We ran vdW-DF2 on BiCsLi4RbSb (Pmm2, orthorhombic) (at a pressure of 2 GPa) (remark: without LO-TO splitting) and found that its highest optical phonon frequency at Γ is 394 cm⁻¹. When CuLaLu2 (P4mm, tetragonal) is calculated with BEEF-vdW (remark: without LO-TO splitting), the highest optical phonon frequency at Γ is 126 cm⁻¹. When AuAgCl6 (R-3) (-1.5% biaxial strain in the (0001) plane, other dimensions held) is calculated with r2SCAN meta-GGA (remark: without LO-TO splitting), the highest optical phonon frequency at Γ is 312 cm⁻¹. In the lab, unstrained InAs (F-43m) shows a highest zone-centre phonon of 215 cm⁻¹ (polycrystal, far-infrared reflectivity). When rock-salt indium arsenide (Fm-3m, cubic) (+1% (001) biaxial strain) is calculated with HSE06 hybrid DFT (remark: without LO-TO splitting), the highest optical phonon frequency at Γ is 121 cm⁻¹. When PbTa2O6 (P4/mmm) is calculated with DFT (PBEsol) (remark: without LO-TO splitting), the highest optical phonon frequency at Γ is 875 cm⁻¹. When ordered Cd0.5Zn0.5Te (Pmm2, orthorhombic) (+1% (001) biaxial strain) is calculated with PET-OMat-S (machine-learned potential) (remark: without LO-TO splitting), the highest optical phonon frequency at Γ is 177 cm⁻¹. When Ga3Ge3S2Sb3Se (P31m, trigonal) (under uniaxial strain of +1% in the [11-20] direction) is calculated with rVV10 (remark: without LO-TO splitting), the highest optical phonon frequency at Γ is 266 cm⁻¹. When ordered In0.25Ga0.75N (P-4m2, tetragonal) is calculated with DFT (PBEsol) (remark: without LO-TO splitting), the highest optical phonon frequency at Γ is 665 cm⁻¹.